Task: estimate the HSE06+D3 result for C7H7NO3S (space group P-1, #2).
Answer: volume per atom 10.1 Å^3/atom
As measured, C7H7NO3S (P-1) has a volume of 10.10 Å³/atom (120 K, diffraction).

Q: What does GFN1-xTB (tight binding) give for Ge4SiC5 (space group R3m) (at 8 GPa)?
A: The near-Fermi-level density of states (DOS, window half-width ≈ 0.2 eV) is 0.166 states/eV per atom.

Task: estimate the vdW-DF3-opt1 result for Pt4Mg2B (space group Cmmm, #65).
Answer: near-Fermi-level density of states (DOS, window half-width ≈ 0.2 eV) 0.301 states/eV per atom

Task: estimate the DFT-HSE06 result for CZGeS (Cu2ZnGeS4) (space group Ama2, #40) (under biaxial strain of -3% in the (001) plane) (remark: doubtful: the cell may not be fully relaxed).
Answer: volume per atom 18.7 Å^3/atom

Task: estimate the r2SCAN+SOC result for MnPt9Au2 (space group P4/mmm).
Answer: near-Fermi-level density of states (DOS, window half-width ≈ 0.4 eV) 0.828 states/eV per atom, largest atomic spin magnetic moment 3.990 μ_B and maximum on-site orbital magnetic moment (absolute value) 0.019 μ_B

Task: estimate the TASK result for CaBa2S3 (space group P-3m1, #164).
Answer: calculated bandgap 3.50 eV

Task: estimate the DFT-PBEsol result for GeSi3C3 (space group R3m, #160).
Answer: volume per atom 12.0 Å^3/atom

Task: estimate the DFT-r2SCAN result for Ni2Y2Si (space group Immm, #71).
Answer: heat of formation -0.67 eV per atom

Q: What does DFT-r2SCAN give for AlNaSe2 (space group I-42d, #122)?
A: The harmonic mean of the directional hole effective masses is 0.622 m₀.

Task: estimate the MS-B86bl result for IrCo2NiAl4 (space group R-3m) (remark: doubtful: it includes the strain energy of another functional's geometry).
Answer: heat of formation -0.75 eV per atom

Task: estimate the PBEsol+DMFT result for TiTa3C2Ge2 (space group P3m1, #156).
Answer: largest paramagnetic-state d-shell local moment at long times 0.082 μ_B, highest instantaneous on-site magnetic moment of the d electrons 1.563 μ_B and mass enhancement m*/m 1.037

Q: What does DFT-PBEsol give for InBP2 (space group P3m1, #156) (under biaxial strain of -0.75% in the (0001) plane)?
A: The volume per atom is 17.5 Å^3/atom.

Task: estimate the DFT-r2SCAN result for HfMg4GeO8 (space group C2/m, #12).
Answer: heat of formation -2.94 eV per atom

Task: estimate the DFT-PBEsol result for ZnAl2ZrN4 (space group Pm) (remark: without LO-TO splitting).
Answer: highest phonon wavenumber at q = 0 (without LO–TO splitting) 745 cm-1

Q: What does rVV10 give for Hf2VTiS8 (space group P-3m1, #164)?
A: The net spin moment is 0.08 Bohr magnetons per atom.

Task: estimate the WC result for 15R-carborundum (space group R3m, #160) (+1.6% axial strain in the [1-100] direction).
Answer: calculated bandgap 1.76 eV
In experiments on unstrained SiC (15R, R3m), the band gap is 3.05 eV (indirect, exciton gap).

Q: What does DFT-HSE06 give for SnInCu2 (space group Pmmn, #59) (initially P21/m) (remark: doubtful: it includes the strain energy of another functional's geometry)?
A: The heat of formation is -0.01 eV per atom.

Q: What does HSE06+D3(BJ) give for GaInS3 (space group Cmc21, #36) (+1% axial strain in the [001] direction)?
A: The calculated bandgap is 2.75 eV.
Experiment gives unstrained GaInS3 (P61) a band gap of 2.73 eV (imaging spectroscopic ellipsometry).

Task: estimate the DFT-r2SCAN result for HfPdNiGa (space group F-43m) (on the lattice of TiPdNiGa).
Answer: average nearest-neighbour interatomic distance 2.616 Å and average nearest-neighbor distance at the 8-coordinate Hf site 2.616 Å

Task: estimate the DFT-r2SCAN result for CaSbAsO6 (space group P312, #149).
Answer: volume per atom 12.5 Å^3/atom

Task: estimate the DFT-HSE06 result for RuZr2Ge2 (space group P4/mbm, #127) (+0.5% axial strain in the [110] direction).
Answer: calculated bandgap 0.00 eV

Task: estimate the OFR2 result for Al2CuPtTi2 (space group P-6m2, #187) (-2.4% axial strain in the [1-100] direction).
Answer: near-Fermi-level density of states (DOS, window half-width ≈ 0.2 eV) 0.893 states/eV per atom

Q: What does SevenNet-l3i5 (machine-learned potential) give for SiW2AlC2 (space group P63/mmc, #194) (remark: without LO-TO splitting)?
A: The highest phonon wavenumber at q = 0 (without LO–TO splitting) is 728 cm-1.

Task: estimate the PBEsol+D3(BJ) result for BaSb (space group P-62m, #189) (remark: doubtful: the gap is so narrow that the bands may be crossed or inverted).
Answer: calculated Eg (direct) 0.525 eV